DFT results

Ag2AsSe3 in P-1 by DFT (r2SCAN) -> formation energy -0.11 eV per atom
ZnAlPS in R3m by HSEsol -> formation energy -0.83 eV per atom
La3Ga3Al in Imm2 by r2SCAN+rVV10 -> formation energy -0.68 eV per atom
La4Ga6O15 in Ima2 by DFT (r2SCAN) -> formation energy -2.78 eV per atom
Y2AlSi2 in Immm by DFT (r2SCAN) -> formation energy -0.78 eV per atom
LaAl2Si2 in P-3m1 by DFT (r2SCAN) -> formation energy -0.46 eV per atom
ilmenite CdTiO3 in R-3 by DFT (r2SCAN) -> formation energy -2.55 eV per atom [experiment: formation enthalpy -1231 kJ/mol, or -2.551 eV/atom (298 K, Barin's thermochemical tables)]
Tl2Cd2TeO6 in C2/m by hybrid DFT (HSE06) -> formation energy -0.96 eV per atom
Cs2NaSbBr6 in Fm-3m by r2SCAN+rVV10 -> formation energy -1.50 eV per atom
TlBiO3 in R3c by DFT (r2SCAN) -> formation energy -1.00 eV per atom
Pd5ZnS in P4/mmm by DFT (r2SCAN) -> formation energy -0.36 eV per atom
Ir3Ge7 in Im-3m by DFT (r2SCAN) -> formation energy -0.23 eV per atom
Na2PdP in Cmcm by DFT (PBEsol) -> formation energy -0.40 eV per atom
Mg2Pd3In in R-3m by DFT (r2SCAN) -> formation energy -0.50 eV per atom
Mg2GeO4 (magnesium orthogermanate) in Fd-3m by hybrid DFT (HSE06) -> formation energy -2.42 eV per atom
Na3BeAlSi2O8 in P2_12_12 by DFT (r2SCAN) -> formation energy -2.83 eV per atom
ordered Ga0.2Al0.8Sb in Imm2 by r2SCAN+rVV10 -> formation energy -0.23 eV per atom
LaMoO4 in P2_1/c, spin-restricted by hybrid DFT (HSE06) -> formation energy -2.65 eV per atom
Fe2CoAl2B2 in Cmmm by DFT (r2SCAN) -> formation energy -0.38 eV per atom
NaNiIO6 in P312 by DFT (r2SCAN) -> formation energy -0.84 eV per atom
TbAgOSe in P4/nmm by DFT (r2SCAN) -> formation energy -2.19 eV per atom
CaLaGe2 in Amm2 by DFT (r2SCAN) -> formation energy -0.83 eV per atom
ordered Mg0.75Zn0.25Se in I-42m by DFT (r2SCAN) -> formation energy -1.31 eV per atom
MgSb4Se7 in P-3m1 by r2SCAN+rVV10 -> formation energy -0.46 eV per atom